First-principles data

Compound; Space group; Case; experimental value; Method; Remark; Result
norsethite BaMgC₂O₆; R3̄m; +2.25% (101̄0) biaxial strain; unstrained BaMgC2O6 (R-3m): refractive index 1.694 (at 589 nm, in the basal plane, 298 K, immersion); PBE; -; "softest optical mode frequency at q = 0 (negative if unstable) -95.63 1/cm; average ε_∞ 2.743; directionally averaged long-wavelength refractive index 1.656"
HfZrW2Mo2; Imm2; +0.75% biaxial strain in the (001) plane; -; PBEsol; -; "length of lattice vector a 5.345 Å; b 5.394 Å; lattice parameter c 7.474 Å; ρ_calc 12.78 g/cm^3; nearest-neighbor distance averaged over all atoms 2.810 Å; shortest bond length from Zr to its first coordination sphere 3.104 Å"
MoReTe4; P-6m2; -; -; PBE; doubtful: it includes the strain energy of another functional's geometry; formation energy per atom 0.09 eV per atom
NiAg; R3̄m; -; -; PBEsol; doubtful: it includes the strain energy of another functional's geometry; formation energy per atom 0.30 eV per atom